Q: What does HSE06 hybrid DFT give for intermetallic Ti3Ru (010) (Cmcm, #63) (4.4 Å thick layer)?
A: The work function Φ is 4.22 eV.

Q: What does LAK give for IrSnSe (P21/c) (remark: doubtful: it includes the strain energy of another functional's geometry)?
A: The E_f is -0.39 eV per atom.

Q: What does r2SCAN meta-GGA give for Sc5ZrIn4 (P4/mmm)?
A: The mean density of states in a window of roughly ±0.2 eV centred on E_F is 0.764 states/eV per atom.

Task: estimate the HSE06+D3(BJ) result for neutral selenium on the sulfur site (site 3 of 7) in TaMo3S7Se (P3m1, #156) (supercell size: 48 atoms).
Answer: mean density of states in a window of roughly ±0.4 eV centred on E_F 0.150 states/eV per atom

Q: What does HSEsol give for a two-dimensional crystal of AuPS2 (Pm, #6) (number of layers: 3)?
A: The calculated minimum direct energy gap is 1.369 eV.

Task: estimate the GFN1-xTB (tight binding) result for In3BN4 (P63mc, #186).
Answer: polycrystalline shear modulus in the Voigt-Reuss-Hill approximation 42.33 GPa, modulus of elasticity (Hill average) 112.0 GPa, C11 163.7 GPa, C12 91.38 GPa, C13 61.45 GPa and C33 196.4 GPa

Q: What does HSE06 hybrid DFT give for a (100) slab of barium aluminum telluride BaAl2Te4 (P4/nbm, #125) (16.9 Å thick layer)?
A: The average nearest-neighbor distance ⟨d_NN⟩ is 2.763 Å, the slab thickness d between the centres of the outermost atoms is 15.87 Å and the minimum distance between any two atoms is 2.615 Å.

Task: estimate the HSE12 result for the (100) surface of Hg4ZnS5 (I-4m2) (4.1 Å film).
Answer: E_vac − E_CBM 3.65 eV

Q: What does HSE06 hybrid DFT give for intermetallic Ag3ZnAl6 (P-3m1, #164) (remark: doubtful: it includes the strain energy of another functional's geometry)?
A: The E_f is -0.01 eV per atom.

Q: What does DFT (PBEsol) give for intermetallic RuIr2Co (P4/mmm, #123)?
A: The C12 is 116.4 GPa, the C13 is 225.7 GPa, the C33 is 508.0 GPa, the C44 is 254.6 GPa, the highest spin magnetic moment among all atomic sites is 1.220 Bohr magnetons and the ν_H is 0.234.

Task: estimate the MACE-MPA-0 (machine-learned potential) result for thallous arsenate (P63, #173).
Answer: volume 24.5 Å^3/atom

Q: What does PET-MAD-S 1.6 (machine-learned potential) give for germanium replacing gallium (4-fold site) in intermetallic Y2Ir4NiGa3 (C222, #21) (substitution level 1/9)?
A: The energy of substitution is -0.36 eV.

Q: What does HSEsol+SOC give for a (11-20) slab of hafnium titanium niobium nitride HfTiNbN3 (P3m1, #156) (4.6 Å thick layer)?
A: The mean density of states in a window of roughly ±0.2 eV centred on E_F is 0.342 states/eV per atom.

Task: estimate the HSE06 hybrid DFT result for a (001) slab of barium iridium oxide BaIrO5 (P-1, #2) (13.2 Å thick layer) (remark: doubtful).
Answer: E_vac − E_CBM 4.92 eV

Task: estimate the HSE06 hybrid DFT result for Zr substituting for Lu in Lu4NiGa12 (Im-3m) (1 in 8).
Answer: mean density of states in a window of roughly ±0.4 eV centred on E_F 0.235 states/eV per atom

Q: What does SCAN give for neutral gallium on the indium site (site 3 of 3) in indium gallium antimonide In3Ga5Sb8 (Pmm2, #25) (32 atoms per supercell, pure elements as reference) (remark: doubtful: it includes the strain energy of another functional's geometry)?
A: The defect formation enthalpy ΔH_f is 0.02 eV.

Q: What does DFT (PBEsol) give for a neutral rubidium monovacancy in elpasolite Rb2NaVF6 (supercell size: 30 atoms)?
A: The mean radial shift ⟨Δr⟩ of the defect's first neighbours (negative if inward) is 0.063 Å and the maximum change in position of a host atom is 0.123 Å.

Q: What does HSE12s give for gallium replacing germanium (4-fold site) in strontium magnesium gold germanide Sr2MgAu4Ge3 (C222, #21) (substitution level 1/9)?
A: The mean density of states in a window of roughly ±0.4 eV centred on E_F is 0.373 states/eV per atom.

Q: What does r2SCAN meta-GGA give for the (100) surface of SrPdP (I41md) (6.3 Å film)?
A: The mean density of states in a window of roughly ±0.2 eV centred on E_F is 0.695 states/eV per atom.

Task: estimate the r2SCAN meta-GGA result for a neutral oxygen monovacancy (5-fold site) in strontium chromium oxide Sr3Cr2O8 (R-3m, #166) (26 atoms per supercell, pure elements as reference).
Answer: defect formation enthalpy ΔH_f 3.46 eV

Experiment gives SrY2O4 (Pnma) a volume of 14.58 Å³/atom (diffraction).
Q: What does OFR2 give for strontium yttrate (Fd-3m, #227)?
A: The volume is 16.4 Å^3/atom.

Q: What does r2SCAN+SOC give for intermetallic V4Pd5 (001) (I4/mmm, #139) (3.7 Å thick layer) (remark: doubtful: it includes the strain energy of another functional's geometry)?
A: The surface energy is 1.95 J/m2.

Task: estimate the DFT (PBEsol) result for GaAl4P2As3 (R3m, #160).
Answer: harmonic average of the effective mass of holes over crystal directions 0.230 m₀, polycrystalline shear modulus in the Voigt-Reuss-Hill approximation 42.76 GPa, modulus of elasticity (Hill average) 108.3 GPa, C11 142.8 GPa and C12 49.15 GPa

Task: estimate the HSE06 hybrid DFT result for a neutral antimony monovacancy in scandium gallium antimonide Sc10Ga3Sb3 (P-62m, #189) (supercell size: 32 atoms).
Answer: mean density of states in a window of roughly ±0.4 eV centred on E_F 0.522 states/eV per atom